First-principles data

Formula, Symmetry, Case, Method, Remark, Result, expt.
tetragonal La-Y-Cd compound LaY2Cd, P4/mmm, -, r2SCAN, -, "bulk resistivity × MFP, basal plane 13.05 10⁻¹⁶ Ω m²; c-axis resistivity–mean free path product 20.28 10⁻¹⁶ Ω m²", -
tetragonal Co-Ru-Pd-Al compound CoRuPd4Al6, I4/mmm, -, HSE06, -, VRH shear modulus G 83.81 GPa; VRH Young's modulus 217.1 GPa; isotropic Poisson ratio (VRH) 0.295; longitudinal sound velocity v_l (polycrystalline) 6.146 km s⁻¹; v_t (polycrystal) 3.313 km s⁻¹; Debye temperature derived from elastic moduli 461.9 K, -
Zn5Se4Te, I-4m2, "+2% biaxial strain in the (100) plane, other dimensions held", HSEsol, -, calculated lowest direct bandgap 1.758 eV; energy relative to the unstrained structure 8.547 meV atom⁻¹; average in-plane stress (σ_xx + σ_yy)/2 (tensile > 0) 2.793 GPa, -
YWN3, Pm, -, AM05, -, m_e* 0.26 m₀, -
tetragonal Al4PAs2Sb, I-42m, [100] axis strained uniaxially by +3%, PBEsol, without LO-TO splitting, top zone-centre optical mode 401 1/cm, -
K2AcSbSe4, P2/m, -, mBEEF, -, mean atomic volume 32.2 Å³ per atom, -
TaGe2, Fddd, -, r2SCAN+SOC, -, mean atomic volume 16.2 Å³ per atom, TaGe2 (P6222): volume 15.79 Å³/atom (diffraction)
cubic Nb-Al-Bi compound Nb6AlBi, Pm-3, -, MACE-MPA-0 (machine-learned potential), -, lowest zone-centre optic mode frequency (negative when imaginary) 96.43 1/cm, -
orthorhombic PbSiGe2, Pmm2, -, PBEsol, -, formation energy 0.24 eV/atom, -
monoclinic zirconium tin selenide (ZrSn2Se6), C2/m, -, r2SCAN+D3(BJ), -, mean atomic volume 26.3 Å³ per atom, -
rhombohedral V-Mo compound V6Mo, R-3, "+3% biaxial strain in (0001), no Poisson relaxation", MACE-MPA-0 (machine-learned potential), without LO-TO splitting, top zone-centre optical mode 212 1/cm, -
tetragonal Co2Ni2GeSi, P4mm, -, r2SCAN, doubtful; without LO-TO splitting, top zone-centre optical mode 441 1/cm, -
In5AsSb4, I-4m2, -, PBEsol, -, mean atomic volume 33.4 Å³ per atom, -
CdGaAsS, R3m, -, BEEF-vdW, doubtful: the gap is so narrow that the bands may be inverted, m_e* 0.03 m₀, -
monoclinic Nb3RuCN3, Pm, at the lattice parameters of Mo3RuCN3, HSE06, -, "near-Fermi-level density of states (DOS, window half-width ≈ 0.2 eV) 0.135 states/eV per atom", -
Mg3ZnO4, P-43m, -, LDA, -, formation energy -2.60 eV/atom, -
Sr3Sc4O9, R-3m, -, PBEsol, -, mean atomic volume 13.6 Å³ per atom, -
tetragonal Al-Zr compound AlZr, P4/nmm, -, r2SCAN, -, "near-Fermi-level density of states (DOS, window half-width ≈ 0.2 eV) 0.826 states/eV per atom; mean Fermi speed 3.971 10⁵ m/s; free-carrier plasma energy averaged over all directions 5.316 eV; unscreened plasma energy in the basal plane 6.033 eV; intraband plasma frequency ω_p (E ∥ c) 3.463 eV; product of resistivity and electron mean free path, averaged over directions 9.714 10⁻¹⁶ Ω m²", -
YGaH6, R-3m, -, RPA@r2SCAN, -, formation energy 0.02 eV/atom, -
orthorhombic Zn2InPN4, Pmn21, -, AM05, -, calculated band-gap energy 1.45 eV, -
wurtzite ZnSe, P63mc, +2% biaxial strain in the (11-20) plane, evGW0@r2SCAN, -, calculated band-gap energy 2.55 eV, "unstrained ZnSe (wurtzite, P63mc): band gap 2.8 eV (300 K, direct)"
tetragonal Rb3K2AgO2Te, P-4m2, -, HSE06, -, mean atomic volume 33.0 Å³ per atom, -
trigonal GaAl2N2P, P3m1, [11-20] axis strained uniaxially by -2.25%, HSE06, -, calculated band-gap energy 0.00 eV, -
L11 PdPt, -, -, HSE06, -, "near-Fermi-level density of states (DOS, window half-width ≈ 0.2 eV) 1.190 states/eV per atom; mean Fermi speed 4.662 10⁵ m/s", -
rhombohedral RbGeP, R3m, -, LDA, without LO-TO splitting, top zone-centre optical mode 352 1/cm, -
trigonal Sr-Mg-Au-Zn compound SrMgAu2Zn2, P-3m1, -, r2SCAN+SOC, -, mean atomic volume 20.9 Å³ per atom, -
tetragonal magnesium molybdenum silicide (MgMo2Si2), P4/mbm, -, LDA (VWN), -, "near-Fermi-level density of states (DOS, window half-width ≈ 0.2 eV) 0.234 states/eV per atom", -
delafossite silver indium oxide, R-3m, [1-100] axis strained uniaxially by +1.2%, HSEsol, -, mean atomic volume 14.4 Å³ per atom, unstrained AgInO2 (R-3m): volume 14.63 Å³/atom (diffraction)
triclinic palladium platinum tin sulfide (PdPtSn2S8), P-1, -, PBEsol, doubtful: it includes the strain energy of another functional's geometry, formation energy -0.41 eV/atom, -
monoclinic In2Ga2S5Se, C2, [100] axis strained uniaxially by -1.5%, PBEsol, -, lowest zone-centre optic mode frequency (negative when imaginary) 57.72 1/cm, -
monoclinic Ag-Cu-Zn compound AgCuZn4, C2/m, -, PET-OMat-S (machine-learned potential), -, bulk modulus K 91 GPa, -
rhombohedral CdPbPAs, R3m, -, PET-OMAD-S (machine-learned potential), -, mean atomic volume 27.9 Å³ per atom, -